{"formula": "TiIr₂Au", "sg": "#123", "xc": "HSE12", "density of states within about 0.2 eV of the Fermi level [states/eV per atom]": 0.522, "mean Fermi velocity [10⁵ m/s]": 4.402}
{"formula": "MgHg4S4Se", "sg": "R3m", "case": "+1.6% biaxial strain in the (0001) plane, other dimensions held", "xc": "r2SCAN meta-GGA", "remark": "without LO-TO splitting", "highest zone-center phonon frequency [cm-1]": 341}
{"formula": "Sc₃InO₆", "sg": "#164", "xc": "revM11", "computed band gap [eV]": 9.91}
{"formula": "CsKZn₂P₂", "sg": "#164", "xc": "vdW-DF", "hole mass (harmonic mean over directions) [m_e]": 0.172}
{"formula": "AgGaGeSe₄", "sg": "#82", "case": "+1.2% uniaxial deformation along [100]", "xc": "PET-OMat-S (machine-learned potential)", "volume [Å³/atom]": 26.6}
{"formula": "Sc₃ZnGa₂", "sg": "#123", "xc": "HSE06 hybrid DFT", "volume [Å³/atom]": 18.7}
{"formula": "WS2", "sg": "P63mc", "xc": "rev-vdW-DF2", "computed band gap [eV]": 0.00, "lab value": "WS2 (layered van der Waals crystal, P63/mmc): band gap = 1.4 eV (300 K, ionic liquid-gated ambipolar transistor transfer curves)"}
{"formula": "Tl₆WO₁₂", "sg": "#148", "case": "same cell size and shape as Sc₆WO₁₂", "xc": "GGA-PBEsol", "remark": "doubtful", "static dielectric constant": 27.6}
{"formula": "NaZnAs", "sg": "#187", "xc": "PET-MAD-S 1.6 (machine-learned potential)", "volume [Å³/atom]": 22.5}
{"formula": "RbNaNb₂O₆", "sg": "#6", "xc": "TPSSh", "remark": "doubtful: the cell's symmetry or starting geometry may have kept it from a lower structure", "computed band gap [eV]": 2.53}
{"formula": "Ca₂RuGaN", "sg": "#123", "xc": "PBEsol+DMFT", "largest lasting moment of a d shell in the paramagnet [μB]": 0.104, "largest instantaneous moment of a d shell [μB]": 1.505, "mass enhancement of the quasiparticles": 1.086}
{"formula": "NaGdSe₂", "sg": "#166", "case": "(0001)-plane biaxial strain: -2.4%", "xc": "HSE06 hybrid DFT", "lowest optical phonon at the zone centre (negative if imaginary) [cm⁻¹]": 109.4}